First-principles data

Formula, Symmetry, Theory, Result, expt.
rock-salt GaN, Fm-3m, PET-MAD-S 1.6 (machine-learned potential), Voigt–Reuss–Hill shear modulus 149.4 GPa; E_Hill 375.0 GPa; elastic modulus C11 367.5 GPa; elastic modulus C12 198.2 GPa; elastic modulus C44 218.6 GPa; Poisson's ratio (Voigt–Reuss–Hill average) 0.255, "GaN (P63mc): shear modulus 118 GPa, Young's modulus 308 GPa (single crystal), Poisson's ratio 0.255 (isotropic average of measured elastic constants)"
Ni5Pt3Mn2, P4/mmm, MACE-MPA-0 (machine-learned potential), Voigt–Reuss–Hill shear modulus 73.89 GPa; E_Hill 195.7 GPa; elastic modulus C11 297.0 GPa; elastic modulus C12 86.72 GPa; elastic modulus C13 168.3 GPa; elastic modulus C33 231.7 GPa, -